DFT results

| compound | space group | theory | volume [A^3/atom] | observed |
|---|---|---|---|---|
| rock-salt scandium nitride | #225 | DFT (LDA) | 10.8 | volume 11.39 Å³/atom (diffraction) |
| rhombohedral ordered Al0.75Ga0.25Sb0.25As0.75 | #160 | DFT-PBEsol | 24.4 | - |
| tetragonal LiOH (lithium hydroxide) | #129 | PBEsol+D3(BJ) | 7.9 | volume 9.08 Å³/atom (diffraction) |
| sphalerite-type cadmium selenide | - | DFT-PBEsol | 28.2 | CdSe (P63mc): volume 28.05 Å³/atom (diffraction) |
| orthorhombic TaW6 | #69 | DFT-PBE | 16.4 | - |
| tetragonal RbAlF4 (rubidium tetrafluoroaluminate) | #127 | PET-MAD-S 1.6 (machine-learned potential) | 13.7 | volume 13.74 Å³/atom (diffraction) |
| V2FeCo5N2 | Fmmm | MACE-MPA-0 (machine-learned potential) | 10.4 | - |
| hexagonal Ru2B3 | #194 | DFT-PBEsol | 9.2 | volume 9.36 Å³/atom (diffraction) |
| NaLi2H3 | P-3m1 | MACE-MPA-0+D3(BJ) (machine-learned potential) | 9.3 | - |
| monoclinic In6P2As3Sb | #8 | PBEsol+D3 | 28.2 | - |
| tetragonal NaCuMoN2 | #115 | DFT-PBE | 14.8 | - |
| Cs2HgTeS | Pmc21 | PET-MAD-S 1.6 (machine-learned potential) | 42.8 | - |
| orthorhombic WMo2 | #65 | EAM (force field) | 15.8 | - |
| trigonal ordered Ga0.5Al0.5Sb | #156 | PET-MAD-S 1.6 (machine-learned potential) | 29.2 | - |
| orthorhombic Ru2CuAl | #31 | DFT-PBEsol | 13.1 | - |
| trigonal CrFeTe2 | #164 | DFT-PBEsol | 18.5 | - |
| In6As5Sb | Cm | PET-OMAD-S (machine-learned potential) | 29.3 | - |
| Si3GeN4O2 | P1 | MACE-MPA-0+D3(BJ) (machine-learned potential) | 12.4 | - |
| W3Mo | Immm | DFT-PBEsol | 15.6 | - |
| rhombohedral ordered In0.2Al0.8P0.6As0.4 | #160 | PET-OMat-S (machine-learned potential) | 23.0 | - |
| SrZn2N2 | P-3m1 | PET-MAD-S 1.6 (machine-learned potential) | 13.4 | - |
| triclinic Zr2TaWC4 | #2 | SevenNet-l3i5 (machine-learned potential) | 11.9 | - |
| rhombohedral Sn3SiGeC3 | #160 | DFT-PBE | 17.5 | - |
| cubic CoAg3 | #221 | DFT-PBEsol | 15.3 | - |
| SnGeSb4Te8 | Cm | PBE+D3(BJ) | 31.0 | - |
| CoCuAl | F-43m | MACE-MPA-0 (machine-learned potential) | 14.2 | - |
| cubic NaNbO3 (sodium niobate) | #221 | DFT-PBE | 12.6 | volume 12.24 Å³/atom (diffraction) |
| orthorhombic ZnTeO4 | #62 | DFT-PBE | 14.1 | - |
| Fe3Si | Fm-3m | MACE-MPA-0 (machine-learned potential) | 11.2 | volume 11.24 Å³/atom (diffraction) |
| GdScO3 | Pnma | MACE-MPA-0+D3(BJ) (machine-learned potential) | 12.5 | volume 12.47 Å³/atom (diffraction) |
| Ge3Si | Pmn21 | DFT-r2SCAN | 22.0 | - |
| tetragonal SrIn2Ag | #123 | MACE-MPA-0 (machine-learned potential) | 26.6 | - |